DFT results

Compound & Space group & System & Functional & Remark & Result & experimental value \\
\hline
orthorhombic Cr$_{2}$SbBr$_{2}$I & Pmm2, No. 25 & - & rev-vdW-DF2 & doubtful & average DOS within approximately ±0.2 eV of the Fermi level 0.526 states/eV per atom & - \\
rhombohedral In$_{2}$Ga$_{2}$SSe$_{3}$ & R3m, No. 160 & neutral selenium-site vacancy (V$_{Se}$) (site 3 of 3), 32-atom simulation cell & PBE+D3(BJ) & - & mean outward displacement of first-shell atoms from the defect site -0.266 Å; greatest distance moved by any host atom 0.274 Å & - \\
trigonal ZrTiS$_{3}$Se & P3m1, No. 156 & phosphorus-for-sulfur substitution (P$_{S}$) (site 2 of 3), 1 out of 12 & rev-vdW-DF2 & - & ΔE$_{sub}$ 2.29 eV & - \\
orthorhombic CdSn$_{5}$O$_{6}$ & Pmm2, No. 25 & sulfur-for-oxygen substitution (S$_{O}$) (site 1 of 4), 1 out of 12 & r2SCAN+D3(BJ) & - & average DOS within approximately ±0.4 eV of the Fermi level 0.090 states/eV per atom & - \\
B2 RuAl & Pm-3m & - & MACE-MPA-0 (machine-learned potential) & - & atomic volume 13.6 Å3/atom & volume 13.39 Å³/atom (diffraction) \\
orthorhombic ZnSb & - & germanium-for-antimony substitution (Ge$_{Sb}$), 1 out of 16 & PET-OMat-S (machine-learned potential) & - & ΔE$_{sub}$ 0.53 eV & - \\
trigonal Ba$_{3}$SrNb$_{2}$O$_{9}$ & P-3m1, No. 164 & potassium-for-barium substitution (K$_{Ba}$) (12-fold site), 1 out of 6 & PBEsol & doubtful: the moment doesn't fit the electron count, so bands are partly filled on this k-mesh & total spin moment per cell 0.680 μB; maximum site-projected spin moment 0.107 μB & - \\
anti-NiAs-type NbN & - & chlorine-for-nitrogen substitution (Cl$_{N}$), 1 out of 18 & PBEsol & - & ΔE$_{sub}$ 5.59 eV & - \\
beta-Sn$_{3}$N$_{4}$ & - & (0001) face, 3.5 Å slab & PET-MAD-S 1.6 (machine-learned potential) & - & surface formation energy 0.92 J/m2 & - \\
SiO$_{2}$ & - & (001)-oriented slab, with a thickness of about 9 Å & HSE06@PBE & - & calculated band gap 5.64 eV & - \\
WMo3Te8 & P-6m2 & neutral Te vacancy (site 4 of 4), 36-atom cell & HSE06@PBE & - & total spin moment per cell 2 μB; maximum site-projected spin moment 0.605 μB & - \\
cubic InN & - & (110) face, 3.6 Å slab & LDA & - & IP 5.86 eV & - \\